In₂SeS, 2D sheet by PBE0@PBE -> conduction band minimum below the vacuum level 3.2 eV
CsTi₂P₂ (space group I4/mmm, no. 139) by PET-OMat-S (machine-learned potential) -> average volume per atom 27 Å3/atom
Rb₄VS₄ (space group P4̄3m, no. 215), +2% biaxial strain in the (110) plane by revPBE -> DOS near EF (about ±0.2 eV) 0.590 states/eV per atom, spin polarisation near the Fermi level 100 %, highest spin moment of any atom 0.951 μB
Li₂PbWO₆ (space group P4/m, no. 83) by HSE06 -> calculated Eg^dir 1.528 eV
TlVW₂O₈ (space group Imma, no. 74) by PBE+U -> magnetic moment per atom 0.0 μ_B/atom
PtS2 (space group Pa-3) by PBEsol -> average volume per atom 16 Å3/atom; vs measured: PtS2 (P-3m1): volume = 18.26 Å³/atom (diffraction)
tetrataenite (NiFe), +1% biaxial strain in the (001) plane by EAM (force field) -> energy relative to the unstrained structure 0.750 meV atom⁻¹, average in-plane stress (tensile positive) 0.988 GPa
LaReZn2 (space group P4/mmm) by RPBE (remark: doubtful) -> DOS near EF (about ±0.2 eV) 0.545 states/eV per atom
awaruite (Ni₃Fe), +1% uniaxial strain along [001] by LDA -> D_calc 9.359 g/cm^3, mean nearest-neighbour (NN) spacing 2.430 Å, distance from nickel to the closest atom in its first coordination shell 2.430 Å, longest Ni–neighbour distance in the first coordination sphere 2.447 Å, average strain perpendicular to the loading direction -0.350 %
Ti₃Pb (space group P6₃/mmc, no. 194) by RPBE -> DOS near EF (about ±0.2 eV) 1.264 states/eV per atom
GeSe (germanium monoselenide), 2D sheet by PBEsol -> mean in-plane stiffness (2D Young's modulus) 46.38 N/m
LaCuS2 (space group P21/c) by PET-OMat-S+D3(BJ) (machine-learned potential) -> average volume per atom 20 Å3/atom; vs measured: volume = 20.86 Å³/atom (diffraction)